Computed values

With PBE+U, we obtain for La4Ni3O10 [I4/mmm] a cell length a of 3.876 Å and a lattice constant c of 28.00 Å. Measurements on it find a = 3.843, c = 27.942 Å (single crystal, 301.15 K, single-crystal X-ray diffraction).
Calculations on Ti$_3$NbO$_8$ [C2/m, No. 12] ((100) in-plane biaxial strain of +2.4%) with DFT-r2SCAN yield a cell length a of 9.051 Å, a cell parameter along the b axis of 6.115 Å, a lattice constant c of 4.776 Å, a density ρ of 4.580 g/cm³, an avg. NN distance r$_{NN}$ of 1.995 Å and a minimum first-shell distance around Nb of 2.007 Å.
With DFT-PBE, we obtain for CdZnGa4O8 [C2/m] (+1% biaxial strain in the (001) plane) a cell length a of 10.52 Å, a cell parameter along the b axis of 6.212 Å, a lattice constant c of 5.985 Å, a density ρ of 6.041 g/cm³, an avg. NN distance r$_{NN}$ of 1.969 Å and a minimum first-shell distance around Zn of 2.121 Å.
Calculations on AlIn$_3$Sb$_4$ [Cm, No. 8] with DFT-r2SCAN yield a cell length a of 29.92 Å, a cell parameter along the b axis of 4.576 Å, a lattice constant c of 7.902 Å, a density ρ of 5.290 g/cm³, an avg. NN distance r$_{NN}$ of 2.756 Å and an angle β between the conventional lattice vectors a and c of 94.98 deg.
With DFT-r2SCAN, we obtain for SnAlCu$_3$Ag$_3$ [Pm, No. 6] ((001) in-plane biaxial strain of +2.4%) a cell length a of 4.916 Å, a cell parameter along the b axis of 4.518 Å, a lattice constant c of 5.695 Å, a density ρ of 8.666 g/cm³, an avg. NN distance r$_{NN}$ of 2.672 Å and a minimum first-shell distance around Ag of 2.707 Å.
With DFT-PBE, we obtain for HfPbO$_3$ [Pbam, No. 55] (uniaxially strained by -1% along [010]) a cell length a of 5.919 Å, a cell parameter along the b axis of 11.66 Å, a lattice constant c of 8.261 Å, a density ρ of 10.11 g/cm³, an avg. NN distance r$_{NN}$ of 2.163 Å and a minimum first-shell distance around Hf of 2.043 Å. In experiments on HfPbO3 (Pbam), a = 5.858, b = 11.722, c = 8.225 Å (diffraction, on the paper's own axes).
With DFT-PBE, we obtain for VNbTiN$_3$ [C2, No. 5] a cell length a of 5.233 Å, a cell parameter along the b axis of 9.106 Å, a lattice constant c of 3.007 Å, a density ρ of 6.617 g/cm³ and an avg. NN distance r$_{NN}$ of 2.103 Å.
With r2SCAN+D3(BJ), we obtain for SnHfSe$_2$Te$_2$ [Pm, No. 6] ((100) in-plane biaxial strain of +1.2%) a cell length a of 6.552 Å, a cell parameter along the b axis of 3.877 Å, a lattice constant c of 7.068 Å, a density ρ of 6.570 g/cm³, an avg. NN distance r$_{NN}$ of 2.740 Å and a minimum first-shell distance around Te of 2.907 Å.
With DFT-PBE, we obtain for Sn$_2$PbBaO$_6$ [Pmm2, No. 25] ((100) in-plane biaxial strain of +2%) a cell length a of 4.126 Å, a cell parameter along the b axis of 8.495 Å, a lattice constant c of 4.259 Å, a density ρ of 7.542 g/cm³, an avg. NN distance r$_{NN}$ of 2.219 Å and a minimum first-shell distance around Ba of 2.927 Å.
Calculations on SnNi$_2$Sc$_2$S [R3m, No. 160] ((0001) in-plane biaxial strain of +1%) with DFT-PBEsol yield a cell length a of 4.203 Å, a lattice constant c of 20.07 Å, a density ρ of 5.811 g/cm³, an avg. NN distance r$_{NN}$ of 2.441 Å, a minimum first-shell distance around S of 2.324 Å and a maximum first-shell S–neighbour separation r$_{max}$ of 2.978 Å.
Calculations on ReMo$_3$S$_4$Se$_4$ [Pm, No. 6] ((001) in-plane biaxial strain of +1.2%) with r2SCAN+D3(BJ) yield a cell length a of 5.666 Å, a cell parameter along the b axis of 3.262 Å, a lattice constant c of 12.62 Å, a density ρ of 6.537 g/cm³, an avg. NN distance r$_{NN}$ of 2.435 Å and a minimum first-shell distance around Mo of 2.394 Å.
Calculations on AlB$_5$N$_6$ [P$\bar{6}$m2, No. 187] (pressurized to 0.5 GPa) with PBE+D3(BJ) yield a cell length a of 2.646 Å, a lattice constant c of 19.16 Å, a density ρ of 2.358 g/cm³, an avg. NN distance r$_{NN}$ of 1.528 Å, a minimum first-shell distance around B of 1.528 Å and a maximum first-shell B–neighbour separation r$_{max}$ of 1.528 Å.
Calculations on ZrPCl [P$\bar{4}$m2, No. 115] (pressurized to 2 GPa) with DFT-PBEsol yield a cell length a of 4.408 Å, a lattice constant c of 6.290 Å, a density ρ of 4.285 g/cm³, an avg. NN distance r$_{NN}$ of 2.601 Å, a minimum first-shell distance around Cl of 2.588 Å and a maximum first-shell Cl–neighbour separation r$_{max}$ of 3.194 Å.
Calculations on TaTiC [P3m1, No. 156] with DFT-PBE yield a cell length a of 3.083 Å, a lattice constant c of 4.927 Å, a density ρ of 9.857 g/cm³ and an avg. NN distance r$_{NN}$ of 2.156 Å.
With DFT-PBE, we obtain for Na2TaBiO6 [P4/mmm] a cell length a of 4.081 Å, a lattice constant c of 8.173 Å, a density ρ of 6.489 g/cm³, an avg. NN distance r$_{NN}$ of 2.169 Å, a minimum first-shell distance around Bi of 2.040 Å and a maximum first-shell Bi–neighbour separation r$_{max}$ of 2.131 Å.
With DFT-PBE, we obtain for Sn2Si3C5 [Cm] a cell length a of 10.87 Å, a cell parameter along the b axis of 3.282 Å, a lattice constant c of 8.097 Å, a density ρ of 5.026 g/cm³, an avg. NN distance r$_{NN}$ of 1.951 Å and an angle β between the conventional lattice vectors a and c of 119.2 deg.
Calculations on MnCuSb [I$\bar{4}$m2, No. 119] with DFT-PBE yield a cell length a of 4.321 Å, a lattice constant c of 6.056 Å, a density ρ of 7.058 g/cm³, an avg. NN distance r$_{NN}$ of 2.638 Å, a minimum first-shell distance around Sb of 2.638 Å and a maximum first-shell Sb–neighbour separation r$_{max}$ of 2.638 Å.
With DFT-PBE, we obtain for SnGeSe$_4$ [I$\bar{4}$, No. 82] ((001) in-plane biaxial strain of +1.5%) a cell length a of 6.284 Å, a lattice constant c of 9.870 Å, a density ρ of 4.322 g/cm³, an avg. NN distance r$_{NN}$ of 2.427 Å, a minimum first-shell distance around Sn of 2.588 Å and a maximum first-shell Sn–neighbour separation r$_{max}$ of 2.588 Å.
Calculations on BiPtHo [P4$_2$/mmc, No. 131] with DFT-PBEsol yield a cell length a of 4.643 Å, a lattice constant c of 7.093 Å, a density ρ of 12.36 g/cm³ and an avg. NN distance r$_{NN}$ of 2.921 Å.
Calculations on LiInTe2 [P3m1] with DFT-PBEsol yield a cell length a of 4.506 Å, a lattice constant c of 7.277 Å, a density ρ of 4.891 g/cm³ and an avg. NN distance r$_{NN}$ of 2.711 Å. Experimentally, LiInTe2 (tetragonal, I-42d) has a density of 4.87 g/cm³.
With DFT-r2SCAN, we obtain for VMoTa$_2$C$_4$ [C2/m, No. 12] ((001) in-plane biaxial strain of +2%) a cell length a of 10.38 Å, a cell parameter along the b axis of 3.164 Å, a lattice constant c of 5.325 Å, a density ρ of 10.75 g/cm³, an avg. NN distance r$_{NN}$ of 2.162 Å and a minimum first-shell distance around C of 2.143 Å.
With DFT-PBEsol, we obtain for CaSrF$_4$ [R$\bar{3}$m, No. 166] ((0001) in-plane biaxial strain of -1.5%) a cell length a of 3.901 Å, a lattice constant c of 19.59 Å, a density ρ of 3.929 g/cm³, an avg. NN distance r$_{NN}$ of 2.372 Å, a minimum first-shell distance around Ca of 2.350 Å and a maximum first-shell Ca–neighbour separation r$_{max}$ of 2.375 Å.
Calculations on CoFe$_2$ [R32, No. 155] with DFT-PBEsol yield a cell length a of 4.198 Å, a lattice constant c of 11.56 Å, a density ρ of 9.636 g/cm³, an avg. NN distance r$_{NN}$ of 2.381 Å, a minimum first-shell distance around Fe of 2.380 Å and a maximum first-shell Fe–neighbour separation r$_{max}$ of 2.426 Å.
With DFT-PBEsol, we obtain for Mo$_7$WN$_8$ [P$\bar{6}$m2, No. 187] a cell length a of 2.833 Å, a lattice constant c of 22.64 Å, a density ρ of 10.21 g/cm³, an avg. NN distance r$_{NN}$ of 2.143 Å, a minimum first-shell distance around N of 2.120 Å and a maximum first-shell N–neighbour separation r$_{max}$ of 2.226 Å.